First-principles data

Within AM05, GdAl2 (Fd-3m) is found to have a bulk modulus of 81 GPa. Experiment gives it a bulk modulus of 78 GPa.

Within RPA, wurtzite copper(I) hydride (geometry optimized with r2SCAN) is found to have a bulk modulus of 121 GPa. Experiment gives it a bulk modulus of 72.5 GPa (298 K, DAC XRD compression).

Within r2SCANh, inverse spinel NFO (Imma) is found to have a bulk modulus of 206 GPa. In the lab, NiFe2O4 (Fd-3m) shows a bulk modulus of 187.7 GPa (polycrystal, 298 K, adiabatic).

lead bromofluoride (P4/nmm) was studied in PBEsol, Reuss's bound, as under hydrostatic pressure, where its bulk modulus equals 44 GPa.

Within HSE, calcium magnesium metasilicate diopside is found to have a bulk modulus of 108 GPa. Experimentally, CaMgSi2O6 (C2/c) has a bulk modulus of 113 GPa (clinopyroxene, elasticity measurement).

Within r²SCAN, Mg2Si (Fm-3m) is found to have a bulk modulus of 58 GPa. In experiments on it, the bulk modulus is 57 GPa.

calcite-type ferrous carbonate was studied in r2SCAN+U, Reuss's bound, as under hydrostatic pressure, where its bulk modulus equals 118 GPa. When it is measured, the bulk modulus is 117 GPa (calcite structure, powder, 300 K, high-pressure XRD).

KF (Fm-3m) was studied in r2SCAN0, where its bulk modulus equals 36 GPa. Experimentally, KF (Fm-3m) has a bulk modulus of 31.8 GPa (adiabatic).